Within HSE, Mg6CdZnO8 (space group P4/mmm) is found to have a calculated minimum direct band gap of 5.040 eV.

MgRbSb (space group No. 129) was studied in DFT-LDA (remark: doubtful), where its ε_∞ (isotropic average) equals 7.819 and its long-wavelength index of refraction (isotropic average) equals 2.796.

Within HISS, Ti3CoIr2Al6 (space group Cmmm) is found to have a V/N of 14.3 Å³/atom.

Within DFT-LDA, F6Li2MoNa (space group No. 148) is found to have a maximum site-projected spin moment of 2.490 μ_B.

Within G0W0+BSE, F3HgIn (space group No. 221) is found to have an E_b^exc of the direct-exciton ground state of 0.630 eV and an index of refraction at 589 nm (excitons included) of 2.040.

InVO4 (space group Cmcm) (+2.25% shear strain between [010] and [001]) was studied in G0W0+BSE, where its E_b^exc of the direct-exciton ground state equals 1.107 eV, its spectral position of the lowest-energy bright exciton equals 4.455 eV and its index of refraction at 589 nm (excitons included) equals 2.020.

FeLaO6Sr2 (space group No. 225) was studied in MACE-MPA-0 (machine-learned potential) (remark: not the ground state), where its V/N equals 14.5 Å³/atom.

In2Ni3W (space group No. 123) was studied in r²SCAN, where its average DOS within approximately ±0.2 eV of the Fermi level equals 0.677 states/eV per atom.

Within r²SCAN, CNi2 (space group No. 189) is found to have a crystal density of 8.386 g/cm3, an a-axis lattice constant of 5.238 angstrom, a length of lattice vector c of 3.236 angstrom and an average distance from the C site to its 9 nearest neighbors of 2.152 angstrom.

In4P3Sb (space group Pmm2) was studied in GGA-PBEsol (remark: without LO-TO splitting), where its highest optical phonon frequency at Γ equals 317 cm⁻¹.

AsNbRu (space group No. 216) was studied in DFT-LDA (remark: doubtful: the gap is so narrow that the bands may be inverted), where its electron effective mass equals 0.27 m0.

CdPb6Te7 (space group No. 139) was studied in GFN1-xTB (tight binding), where its G_VRH equals 35.63 GPa, its VRH-averaged elastic modulus E equals 93.68 GPa, its elastic tensor component C11 equals 142.5 GPa, its elastic tensor component C12 equals 118.1 GPa, its elastic tensor component C13 equals 11.30 GPa and its elastic tensor component C33 equals 196.6 GPa.

Cd6STe5 (space group No. 21) was studied in GGA-PBEsol (remark: doubtful), where its ε_s equals 12.0.

CoMn2Zn (space group No. 99) (under biaxial strain of +1.5% in the (100) plane) was studied in HSE, where its V/N equals 15.6 Å³/atom.

Within r2SCAN+D3(BJ)-ATM, O6PtSSr (space group No. 149) (remark: doubtful) is found to have an electron effective mass of 4.24 m0.

Within GGA-PBEsol, Hf2TiN2 (space group R-3m) (on the lattice of Hf2ZrN2) is found to have an average DOS within approximately ±0.2 eV of the Fermi level of 0.538 states/eV per atom, an unscreened plasma energy averaged over polarisation directions of 2.274 eV, an in-plane Drude plasma frequency of 2.063 eV, an ω_p ∥ c of 2.647 eV, a ⟨ρλ⟩ (orientational average) of 25.71 10⁻¹⁶ Ω m² and an ab-plane ρ × λ of 29.49 10⁻¹⁶ Ω m².

Within HSE, BaHfS3 (space group No. 65) is found to have an a-axis lattice constant of 6.909 angstrom, a b of 14.60 angstrom, a length of lattice vector c of 4.964 angstrom, a crystal density of 5.465 g/cm3 and a mean nearest-neighbour distance of 2.639 angstrom.

Within PET-MAD-S 1.6 (machine-learned potential), AlN (space group No. 216) (under 3 GPa pressure) is found to have a V/N of 10.3 Å³/atom. As measured, AlN (P63mc) at ambient pressure has a volume of 10.43 Å³/atom (diffraction).

ScRhCuAu (space group Pmmm) was studied in PET-MAD-S 1.6 (machine-learned potential), where its V/N equals 15.2 Å³/atom.

AlGaS8W2 (space group No. 8) (applied [010]–[100] shear of +6.75%) was studied in PET-OMat-S (machine-learned potential) (remark: without LO-TO splitting), where its highest optical phonon frequency at Γ equals 440 cm⁻¹.

MgO4SnZn2 (space group No. 25) was studied in vdW-DF2, where its electron effective mass equals 0.63 m0.

IrMo3Zr2 (space group No. 166) was studied in r²SCAN, where its ΔE_f equals -0.35 eV/atom.

Within HSE12, Na2TeBr3Cl3 (space group Cm) is found to have a calculated E_gap of 3.29 eV.

O4Pb3 (space group No. 55) was studied in r²SCAN (remark: without LO-TO splitting), where its highest optical phonon frequency at Γ equals 516 cm⁻¹. In experiments on O4Pb3 (minium, P42/mbc), the highest zone-centre phonon is 548 cm⁻¹ (powder, 295 K, micro-Raman).